DFT results

CrPt4Ni3 (I4/mmm) (uniaxial [001] strain of -2.4%) was studied in r2SCAN meta-GGA, where its net magnetic moment μ equals 0.81 μ_B/atom. Ba2SrRhSe6 (Fm-3m) was studied in r2SCAN meta-GGA, where its net magnetic moment μ equals 0.19 μ_B/atom. Within DFT (PBEsol), Ru4IrCo (P3m1) (-1.6% uniaxial strain along [11-20]) is found to have a net magnetic moment μ of 0.20 μ_B/atom. Mn3PtPdNi7 (Pmmm) (pressure: 6 GPa) was studied in LDA+SOC, where its net magnetic moment μ equals 1.03 μ_B/atom. MnFe2PdPt2 (P4mm) was studied in r2SCAN meta-GGA (remark: not the ground state), where its net magnetic moment μ equals 1.94 μ_B/atom. Within HSEsol, α-TeVO4 ((100) plane strained biaxially by +1.5%) is found to have a net magnetic moment μ of 0.17 μ_B/atom. Tl2MnSiS4 (I-42m) was studied in MS-B86bl, where its net magnetic moment μ equals 0.00 μ_B/atom. Within DFT (PBEsol), VCu3 (Pm-3m) (constrained to the VIr3 lattice) is found to have a net magnetic moment μ of 0.77 μ_B/atom. Within DFT (PBEsol), Ba3SrFe2O6 (C2) is found to have a net magnetic moment μ of 0.47 μ_B/atom. TiZrVTe6 (Cm) (on the lattice of HfZrVTe6) was studied in HSE06 hybrid DFT, where its net magnetic moment μ equals 0.20 μ_B/atom. VPt3 (Pm-3m) (pressure: 6 GPa) was studied in PBEsol+SOC, where its net magnetic moment μ equals 0.32 μ_B/atom. In experiments on VPt3 (Pm-3m) at ambient pressure, the saturation moment per atom is 0.025 μB (4.2 K, high-field magnetization to 150 kOe). Within DFT (PBEsol), SrCuF4 (I4/mcm) is found to have a net magnetic moment μ of 0.17 μ_B/atom. AgTlMnTe2 (F222) was studied in DFT-LDA, where its net magnetic moment μ equals 0.00 μ_B/atom. TiV2CrN4 (Cmmm) was studied in HSE06 hybrid DFT (remark: doubtful), where its net magnetic moment μ equals 0.20 μ_B/atom. Within DFT (PBEsol), Ca3CoO (Pm-3m) (spins 120° spiral) is found to have a net magnetic moment μ of 0.00 μ_B/atom. Within TASK, L21 MnCo2Al ((001) plane strained biaxially by +0.75%) is found to have a net magnetic moment μ of 1.26 μ_B/atom. As measured, unstrained MnCo2Al (Fm-3m) has a saturation moment per atom of 1.002 μB (polycrystal, 4.2 K, magnetisation at 70 kOe). Within HSE06 hybrid DFT, SnVMoS6 (P3m1) (pressure: 1 GPa) is found to have a net magnetic moment μ of 0.11 μ_B/atom. PbRuO3 (Pnma) was studied in DFT (PBEsol), where its net magnetic moment μ equals 0.19 μ_B/atom. Within WC, Mg4NiO5 (C2/m) (spins up-up-down) is found to have a net magnetic moment μ of 0.07 μ_B/atom. gupeiite (triiron silicide) (collinear AFM, moments changing sign from one (110) plane to the next) was studied in r2SCAN meta-GGA, where its net magnetic moment μ equals 0.00 μ_B/atom. Measurements on Fe3Si (D0_3 (AlFe3 type), Fm-3m) find a saturation moment per atom of 1.21 μB (6.5 K). Ru5Al3 (Cmmm) was studied in r2SCAN meta-GGA (remark: not the ground state), where its net magnetic moment μ equals 0.28 μ_B/atom. Within HSEsol, MnGa2SbO8 (Cmmm) is found to have a net magnetic moment μ of 0.17 μ_B/atom. Within DFT (PBEsol), Ti2MnFeCu2Al2 (P-4m2) is found to have a net magnetic moment μ of 0.02 μ_B/atom. MnCo4Ga3 (Pmmm) (+2.4% biaxial strain in the (100) plane) was studied in DFT (PBEsol), where its net magnetic moment μ equals 0.58 μ_B/atom. Within DFT (PBEsol), NaCl-type erbium phosphide (remark: not the ground state) is found to have a net magnetic moment μ of 1.40 μ_B/atom. UAsSe (I4/mmm) was studied in DFT (PBEsol), where its net magnetic moment μ equals 0.70 μ_B/atom. Experiment gives UAsSe (P4/nmm) a saturation moment per atom of 0.43 μB (4.2 K, spontaneous moment from easy-axis magnetisation). Fe5Ni6Ga (C2/m) was studied in HSE12s, where its net magnetic moment μ equals 1.70 μ_B/atom. C30H15IN9 (P1) (pressure: 4 GPa) was studied in PBEsol+D3(BJ), where its net magnetic moment μ equals 0.00 μ_B/atom. Within DFT-LDA, chromium(II) oxide (P-62m) (remark: not the ground state) is found to have a net magnetic moment μ of 1.02 μ_B/atom. Pb3ZrTiRuO9 (Amm2) ((100) biaxial strain, ε∥ = +2.4%, ε⊥ = 0) was studied in r2SCAN+rVV10, where its net magnetic moment μ equals 0.13 μ_B/atom. Within TM, Co2Ru2GeSi (P4mm) is found to have a net magnetic moment μ of 0.52 μ_B/atom. Within MS-B86bl, Mn3Pt (P-4m2) ((100) plane strained biaxially by +1.5%) is found to have a net magnetic moment μ of 0.00 μ_B/atom.